When Ni3B (Pnma) is measured, the volume is 9.48 Å³/atom (293 K, diffraction). With r²SCAN, we obtain for trinickel boride [Pnma] a volume of 9 Å³/atom.
Calculations on GaTaO3 [C2/m] with HSEsol yield a volume of 17 Å³/atom.
With HSE06+D3, we obtain for CrSe7F48 [R-3] a volume of 15 Å³/atom.
Calculations on NiSc32Sb31 [Im-3m] with r²SCAN yield a volume of 23 Å³/atom.
With r2SCAN+rVV10, we obtain for WNbS4 [Pm] a volume of 19 Å³/atom.
Calculations on Pd6Zn3In [P21/m] with r²SCAN yield a volume of 15 Å³/atom.
Calculations on Bi2Ca3Ge3O12 [Ia-3d] with r2SCANh yield a volume of 14 Å³/atom.
Calculations on Rh7Ag8AsS16 [Cm] with r2SCANh yield a volume of 19 Å³/atom.
When PrTa3O9 (P21/m) is measured, the volume is 12.88 Å³/atom (diffraction). Calculations on PrTa3O9 [P21/m] with r²SCAN yield a volume of 12 Å³/atom.
With r²SCAN, we obtain for Al22Mg7O40 [Cm] a volume of 9 Å³/atom.
With r²SCAN, we obtain for RuScSi [Pnma] a volume of 16 Å³/atom.
With r2SCAN+rVV10, we obtain for ScGeTe3 [R-3] a volume of 31 Å³/atom.
Calculations on CoCd31O16Te16 [C2] with r²SCAN yield a volume of 24 Å³/atom.
Calculations on ZnRe4Ti5 [P4/mmm] with r²SCAN yield a volume of 15 Å³/atom.
Calculations on Sc4BiTe3 [P-6m2] with r2SCAN+rVV10 yield a volume of 26 Å³/atom.
Calculations on Cu5FeSc6 [Immm] with r²SCAN yield a volume of 17 Å³/atom.
Calculations on Bi8Sb7AsO32 [P-1] with r²SCAN yield a volume of 13 Å³/atom.
With r2SCANh, we obtain for CoCu16Y7O32 [C2] a volume of 11 Å³/atom.
With r²SCAN, we obtain for OsW2Ti8 [C2/m] (spin-restricted) a volume of 16 Å³/atom.
Calculations on Ga3AuNa [I4mm] with r2SCAN+rVV10 yield a volume of 19 Å³/atom.
With r2SCAN+rVV10, we obtain for CuB31N32 [Imm2] a volume of 9 Å³/atom.
As measured, SnMnRh2 (Fm-3m) has a volume of 15.27 Å³/atom (diffraction). Calculations on full-Heusler SnMnRh2 with r²SCAN yield a volume of 15 Å³/atom.
Calculations on Ca16LaZr15O48 [P-1] with r2SCAN0 yield a volume of 13 Å³/atom.
Calculations on Co4Gd2Sr2Ba4O15 [Cc] with r2SCAN+U yield a volume of 15 Å³/atom.
With r²SCAN, we obtain for Cu2Tb3Ge4 [C2/m] a volume of 20 Å³/atom.
Experimentally, V2LiO4 (Fd-3m) has a volume of 10.00 Å³/atom (295 K, diffraction). Calculations on V2LiO4 [Fd-3m] with r²SCAN yield a volume of 10 Å³/atom.
With r²SCAN, we obtain for Mg3Y7Ge8 [P21] a volume of 22 Å³/atom.
Calculations on Lu4GeSe3 [I4/mmm] with r2SCAN+rVV10 yield a volume of 22 Å³/atom.
With r²SCAN, we obtain for BaPtGe2 [Cmcm] a volume of 23 Å³/atom.
Calculations on Sn16Zn15BSb32 [P-4] with HSEsol yield a volume of 31 Å³/atom.
With r²SCAN, we obtain for Bi3SiO7 [P63] a volume of 14 Å³/atom.
Calculations on YCe6O12 [R-3] with r²SCAN yield a volume of 15 Å³/atom.